Lattice thermal conductivity at 300 K, by material and method

X2-Er2SiO5: calculated: r2SCAN 3.7 W/(m K) | lab: 2.7 W/(m K) (thermal conductivity, polycrystal, 295 K, approximate measured value quoted from Tian 2016); 1.3 W/(m K) (thermal conductivity, polycrystal, 295 K, hot disk)
FeSi2 (Cmce): calculated: r2SCAN 27 W/(m K); Boltzmann equation in r²SCAN 26.91 W/(m K); Boltzmann equation in the hybrid HSE06 29.03 W/(m K) | lab: 4 W/(m K) (thermal conductivity, β, 300 K, lattice part, n-type); 12 W/(m K) (thermal conductivity, thermoelectric material); 12.2 W/(m K) (thermal conductivity, polycrystal, 293 K); 11.7 W/(m K) (thermal conductivity, 298 K)
cubic Tm2O3: calculated: r2SCAN 14 W/(m K) | lab: 9.64 W/(m K) (thermal conductivity, 300 K)
Cu2ZnGeTe4 (I-4): calculated: Boltzmann equation in PET-MAD, on a structure that the potential relaxed and DFT didn't, by the Boltzmann equation in a learned potential 9.99 W/(m K) | lab: 3.8 W/(m K) (thermal conductivity, 295 K, less the electrons' part, lattice part)
WC-type TaN: calculated: r2SCAN 990 W/(m K) | lab: 928 W/(m K) (thermal conductivity, along c, the total, of which electrons carry little, at room temperature, by time-domain thermoreflectance, on a single crystal); 1105 W/(m K) (thermal conductivity, along a, the total, of which electrons carry little, at room temperature, by time-domain thermoreflectance, on a single crystal)
Nb2Al (P42/mnm): calculated: r2SCAN 18 W/(m K) | lab: 11.8 W/(m K) (thermal conductivity)
zinc-blende GaAs (F-43m): calculated: PBEsol 36.7 W/(m K); r2SCAN 43.76 W/(m K); PET-OMat-S (machine-learned potential) 31.08 W/(m K) | lab: 0.46 W/(cm K), or 46 W/(m K) (thermal conductivity, high resistivity); 0.45 W/(cm K), or 45 W/(m K) (thermal conductivity, zincblende); 0.455 W/(cm K), or 45.5 W/(m K) (thermal conductivity, zincblende, 300 K); 0.44 W/(cm K), or 44 W/(m K) (thermal conductivity, zincblende, 300 K)
zircon-type ErPO4: calculated: r2SCAN 16 W/(m K) | lab: 12.01 W/(m K) (thermal conductivity, polycrystal, 98% dense, 293 K, from thermal diffusivity and specific heat)
KBe2(BO3)F2 (R32): calculated: PET-OMAD-S (machine-learned potential) 2.708 W/(m K); r2SCAN 3.2 W/(m K); PBEsol 2.945 W/(m K) | lab: 2.5 W/(m K) (thermal conductivity, single crystal)
Pt (Fm-3m): calculated: r2SCAN 9.5 W/(m K) | lab: 72 W/(m K) (thermal conductivity, bulk); 69.5 W/(m K) (thermal conductivity, 293 K); 71.1 W/(m K) (thermal conductivity, 293 K, very pure); 71.6 W/(m K) (thermal conductivity, fcc, 300 K)
ZrSe3 (P21/m): calculated: Boltzmann equation in r²SCAN+rVV10 4.44 W/(m K); r²SCAN+rVV10 4.4 W/(m K) | lab: 5.4 W/(m K) (thermal conductivity, polycrystal, 82% dense, 300 K, PPMS)
tetradymite-type Bi2Te2Se (R-3m): calculated: Boltzmann equation in r²SCAN+rVV10 1.87 W/(m K); Boltzmann equation in r²SCAN+D4 1.81 W/(m K); r²SCAN+rVV10 1.9 W/(m K) | lab: 1.56 W/(m K) (thermal conductivity, total, zero Seebeck coefficient); 0.013 W/(cm K), or 1.3 W/(m K) (thermal conductivity, 300 K, lattice part, n-type)